{"formula": "MgMn3Te4", "sg": "P-4m2", "xc": "HSE06", "magnetic moment per atom [μB/atom]": 0.00}
{"formula": "perovskite barium tin oxide", "xc": "PBEsol", "calculated bandgap energy [eV]": 0.84, "observed": "band gap 2.97 eV (cubic perovskite, single crystal, 300 K, STEM-EELS)"}
{"formula": "Zr5TiN6", "sg": "Pmmm", "xc": "rSCAN", "electronic density of states near the Fermi level (within about 0.4 eV) [states/eV per atom]": 0.349}
{"formula": "ZrHfN2", "sg": "P4/mmm", "xc": "PBE", "B_0 [GPa]": 262}
{"formula": "α-Si3N4", "sg": "P31c", "case": "+1% biaxial strain in the (0001) plane", "xc": "RPBE", "hole conductivity effective mass (directional harmonic mean) [mₑ]": 1.369}
{"formula": "Zn2SeTe", "sg": "R3m", "case": "+2% [0001] uniaxial strain, lateral dimensions fixed", "xc": "PBEsol", "calculated direct gap E_g,dir [eV]": 0.406, "observed": "unstrained ZnSe0.5Te0.5 (alloy, F-43m): band gap 2.3 eV"}
{"formula": "SnGe", "sg": "Pm", "case": "[010], [001] shear strain component = +3.38%", "xc": "rSCAN", "electronic density of states near the Fermi level (within about 0.4 eV) [states/eV per atom]": 0.060}
{"formula": "SnGe7Si2", "sg": "R3m", "xc": "PBE", "ΔE_f [eV/atom]": 0.05}